{"compound": "AgHg2AlSe4", "space_group": "I-42m", "method": "r2SCAN+rVV10, harmonic", "lowest Γ-point optical phonon frequency (r2SCAN, negative if imaginary) [cm-1]": 13, "highest zone-centre mode frequency from r²SCAN, neglecting LO–TO splitting [cm-1]": 349, "r2SCAN frequency of the softest cell-doubling mode (imaginary shown as negative) [cm-1]": -3, "maximum phonon frequency (r2SCAN) [cm-1]": 364}
{"compound": "Co7PdSi16(331) slab", "space_group": "Fm-3m", "system": "spin polarisation off", "method": "r2SCAN", "specific surface energy [J/m²]": 1.76}
{"compound": "K4Bi2O5", "space_group": "P-1", "system": "gap: HSE06", "method": "the Bethe-Salpeter equation (on r2SCAN's bands)", "lowest singlet exciton binding energy from the Bethe–Salpeter equation [eV]": 1.117, "energy of the first bright exciton relative to the lowest singlet exciton [meV]": 20, "offset above S_1 of the lowest singlet exciton that is not optically dark [meV]": 20, "total oscillator strength density of the lowest-lying bright exciton [per nm³]": 0.26, "f_osc (first bright exciton, optimal polarization) [per nm³]": 0.8, "singlet–triplet energy gap ΔE_ST [meV]": 435.0}
{"compound": "HfTiN2", "space_group": "R-3m", "system": "isolated Cd solute atom", "method": "r2SCAN", "enthalpy of solution of Cd substituting for Hf [eV]": 2.67, "solution energy of Cd on the Hf site at saturation [eV]": 2.67, "volume change per Cd atom substituting for Hf [Å^3]": 2.3}
{"compound": "ThTiO4", "space_group": "I41/a", "method": "r2SCAN+rVV10", "bulk modulus B_0 [GPa]": 178}
{"compound": "Ti8ON3(201) slab", "space_group": "C2/m", "method": "r2SCAN", "E_vac − E_F [eV]": 4.01}
{"compound": "calcium metagermanate perovskite(110) slab", "space_group": "Pnma", "method": "r2SCAN", "specific surface energy [J/m²]": 1.23}
{"compound": "ilmenite-type lithium niobate", "method": "a fit to the RPA's screening (on r2SCAN's bands)", "range-separation parameter [Å⁻¹]": 1.40}
{"compound": "silver tellurite", "space_group": "P2_1/c", "method": "HSEsol", "formation enthalpy [eV atom⁻¹]": -0.56}
{"compound": "wurtzite-derived magnesium germanium nitride", "system": "against: GaN", "method": "G₀W₀@r2SCAN", "quasi-particle gap from single-shot GW [eV]": 4.63, "experiment": "MgGeN2 (Pna21): band gap 4.28 eV (film, optical transmittance)"}
{"compound": "Hf2BN", "space_group": "Cmcm", "method": "PBEsol", "bulk modulus B_0 [GPa]": 234}
{"compound": "TaCoB", "space_group": "Pmmn", "method": "r2SCAN", "shear modulus [GPa]": 182, "Young's modulus [GPa]": 449}
{"compound": "Ho2TeSe2", "space_group": "Fddd", "method": "r2SCAN+rVV10", "remark": "4f levels left out", "calculated energy gap [eV]": 0.98}
{"compound": "Sc3Ni2Ga9", "space_group": "Immm", "method": "r2SCAN", "shear modulus [GPa]": 60, "Young's modulus [GPa]": 149}
{"compound": "MnPtSb6", "space_group": "C2/m", "method": "r2SCAN", "formation enthalpy [eV atom⁻¹]": -0.21}
{"compound": "Tm3Pd2Hg3", "space_group": "P-62m", "method": "r2SCAN", "formation enthalpy [eV atom⁻¹]": -0.77}
{"compound": "Pr2Co2Al", "space_group": "Immm", "method": "derived from PBEsol, and from the RPA on the lowest face (on RPBE's orbitals, with PBEsol's relaxation)", "Rice–Thomson ratio μb/γ (b = atomic spacing, γ = RPA surface energy)": 4.87}
{"compound": "LaCoGeN", "space_group": "P4/nmm", "method": "r2SCAN", "remark": "the magnetic order is undecided", "maximum magnetic moment on an individual atom [μ_B]": 0.48, "volume magnetization μ_0M [T]": 0.08, "magnitude of the spin polarization at the Fermi level [%]": 47, "lowest energy among non-FM spin configurations, referenced to FM [meV per magnetic atom]": 2}
{"compound": "Na2MnO2", "space_group": "C2/c", "method": "r2SCAN", "total magnetic moment per atom [μB/atom]": 0.00}
{"compound": "lithium zinc thiophosphate", "space_group": "I-4", "method": "r2SCAN", "average volume per atom [Å³ per atom]": 20.2, "experiment": "volume 20.96 Å³/atom (diffraction)"}
{"compound": "CeCu2In", "space_group": "Fm-3m", "system": "compare: mixture", "method": "LDA", "LDA-calculated energy gap [eV]": 0.00, "experiment": "band gap 0 eV (cubic Heusler type, a metal, no gap)"}
{"compound": "CuNb3O8", "space_group": "P2_1/c", "method": "r2SCAN", "density ρ [g cm⁻³]": 5.63, "signed distance to the hull of all other phases (positive above) [meV atom⁻¹]": 18, "cohesion energy [eV atom⁻¹]": 6.40}
{"compound": "RbYZnS3", "space_group": "Cmcm", "method": "r2SCAN+rVV10", "closest approach in energy of the next band to the lowest conduction band in the vicinity of the CBM [eV]": 0.27, "minimum directional electron effective mass [m0]": 0.33, "m*_e along the heaviest axis [m0]": 1.56, "abs(E_c↑ − E_c↓) [eV]": 0.00, "CB to CB+1 separation ΔE at the CBM k-point [eV]": 0.51, "minimum energy spacing between the highest and second-highest valence bands near the band edge [eV]": 0.00}
{"compound": "CdNi2TeO6", "space_group": "R3", "method": "r2SCAN+U", "density ρ [g cm⁻³]": 6.66, "signed distance to the hull of all other phases (positive above) [meV atom⁻¹]": 8}
{"compound": "tetradymite Bi14Te13S8", "space_group": "R-3", "method": "HSE06+D3", "calculated minimum direct energy gap [eV]": 0.59, "calculated SOC-corrected band gap [eV]": 0.36, "density ρ [g cm⁻³]": 7.76, "signed distance to the hull of all other phases (positive above) [meV atom⁻¹]": 21}
{"compound": "Zr3ZnGa3(130) slab", "space_group": "Cmcm", "method": "r2SCAN", "E_vac − E_F [eV]": 4.16}
{"compound": "Ca2MgP2", "space_group": "Cmc21", "method": "r2SCAN", "shear modulus [GPa]": 35, "Young's modulus [GPa]": 86}
{"compound": "BaMn2Ru4O11", "space_group": "P6_3mc", "method": "r2SCAN", "total magnetic moment per atom [μB/atom]": 0.11}
{"compound": "ZrGeTe4", "space_group": "Cmc2_1", "method": "HSE06", "calculated minimum direct energy gap [eV]": 0.91, "calculated SOC-corrected band gap [eV]": 0.67, "experiment": "band gap 0.5 eV (photoresponse onset)"}
{"compound": "Li2ThTe3", "space_group": "C2/m", "method": "HSE06", "calculated energy gap [eV]": 1.85}
{"compound": "Mg8Al8O7N8S", "space_group": "P1", "method": "HSE06", "average volume per atom [Å³ per atom]": 11.5}
{"compound": "Ge3As2Te6", "space_group": "R-3m", "method": "r2SCAN+rVV10", "average volume per atom [Å³ per atom]": 27.1}